DFT results

At the GGA-PBE level, RuSi2 [Fm-3m] shows a ΔHf of -0.2 eV per atom. In the lab, RuSi2 (phase not stated) shows a formation enthalpy of -16 kcal/mol, or -0.231 eV/atom (298 K).
At the GGA-PBE level, Na6ZnSn2 [C2/m] shows a mean atomic volume of 29 Å³ per atom. Experimentally, it has a volume of 28.26 Å³/atom (293 K, diffraction).
At the AM05 level, CoPdSi4 [R-3m] (-1% uniaxial strain along [0001]) shows a calculated electronic band gap of 0.0 eV.
According to GGA-PBE, KLaCrO4 [I4mm] has a ΔHf of -2.4 eV per atom.